{"formula": "BaSrCa₂Se₈", "sg": "P422, No. 89", "xc": "SevenNet-l3i5 (machine-learned potential)", "lowest optical phonon frequency at Γ (imaginary shown as negative) [cm-1]": 53.61}
{"formula": "Mo₂SnS₃Se₃", "sg": "P3m1, No. 156", "xc": "r2SCAN+rVV10", "DOS within ~0.2 eV of EF [states/eV per atom]": 0.273}
{"formula": "Sr₇Bi₃O₂", "sg": "I4/mmm, No. 139", "xc": "vdW-DF-C09", "formation enthalpy [eV/atom]": -1.74}
{"formula": "baddeleyite-type TaNO", "case": "at 20 GPa", "expt.": "TaNO (P21/c) at ambient pressure: smallest direct gap = 2.67 eV (powder, optical)", "xc": "DD-PBE0", "calculated minimum direct energy gap [eV]": 3.066}